Ti$_{4}$Rh$_{4}$AsP$_{3}$ (#215) by PET-OMAD-S (machine-learned potential) -> bulk modulus 170 GPa
Nb$_{3}$MoRu (#63) by PET-OMat-S (machine-learned potential) -> bulk modulus 215 GPa
Ru$_{2}$Rh$_{3}$Pt$_{4}$ (#12) by PBEsol -> bulk modulus 300 GPa
Ti$_{8}$Al$_{2}$C$_{3}$N$_{3}$ (#164) by HSE06 -> bulk modulus 203 GPa
Mo$_{3}$WPt$_{8}$ (#71) by EAM (force field) -> bulk modulus 205 GPa
Zr2RhAu6 (C2/m) by PBEsol -> bulk modulus 173 GPa
Y$_{5}$Cu$_{4}$Al (#123) by PET-OMat-S (machine-learned potential) -> bulk modulus 67 GPa
PdPt$_{2}$AgO$_{6}$ (#65) by MACE-MPA-0 (machine-learned potential) -> bulk modulus 150 GPa
CuCd$_{2}$GaTe$_{3}$S (#8) by PET-OMat-S (machine-learned potential) -> bulk modulus 44 GPa
SnBiSe3 (P21/m) by PBEsol -> bulk modulus 31 GPa
BaCa$_{4}$Zn (#123) by PBEsol -> bulk modulus 19 GPa
cubic KNbO$_{3}$ by vdW-DF-cx -> bulk modulus 185 GPa; vs experimental value: KNbO3 (Amm2): bulk modulus 142 GPa (high-pressure X-ray diffraction)
Zr$_{2}$Zn$_{3}$ (#43) by PET-OMat-S (machine-learned potential) -> bulk modulus 102 GPa
Fe$_{4}$CoNiSn$_{6}$ (#71) by r2SCAN (remark: doubtful) -> bulk modulus 90 GPa
Nb$_{5}$VW$_{4}$ (#123) by PBEsol -> bulk modulus 234 GPa
Fe4CoAl (P4/mmm) by EAM (force field) (remark: doubtful: it relaxed to a cell whose proportions differ from the given one's by over 8%) -> bulk modulus 155 GPa
CsSr2O6I (R3) by SevenNet-0 (machine-learned potential) -> bulk modulus 58 GPa
AgSbO$_{2}$ (#11) by PBEsol -> bulk modulus 27 GPa
Ac$_{4}$O$_{4}$Br$_{3}$Cl (#107) by PBEsol -> bulk modulus 63 GPa
ScHfZr$_{2}$Ti$_{4}$ (#38) by MACE-MPA-0 (machine-learned potential) -> bulk modulus 106 GPa
MnFe$_{2}$PtNi$_{2}$ (#6) by PET-OMat-S (machine-learned potential) -> bulk modulus 154 GPa
ScRh2Sn (P4/mmm) by r2SCAN -> bulk modulus 167 GPa
Sc$_{9}$Al$_{3}$O$_{2}$ (#164) by r2SCAN -> bulk modulus 91 GPa
Hf$_{2}$Zr$_{4}$Si$_{3}$ (#38) by r2SCAN -> bulk modulus 136 GPa
Rb$_{2}$Pt$_{3}$Se$_{4}$ (#69) by PBEsol -> bulk modulus 22 GPa
Sc$_{2}$Pt$_{4}$SiGe (#38) by PBEsol -> bulk modulus 185 GPa
Zr$_{6}$RuSe$_{2}$ (#189) by HSE06 -> bulk modulus 130 GPa
Mg$_{4}$SiGeO$_{8}$ (#216) by SevenNet-0+D3(BJ) (machine-learned potential) -> bulk modulus 170 GPa
Zr$_{4}$FeGa (#124) by PBEsol -> bulk modulus 113 GPa
Co$_{7}$Pt$_{3}$ (#12) by MEAM (force field) -> bulk modulus 218 GPa
Pt$_{5}$Sn (#12) by MACE-MPA-0 (machine-learned potential) -> bulk modulus 207 GPa
PdNiCu2 (R-3m) by EAM (force field) -> bulk modulus 135 GPa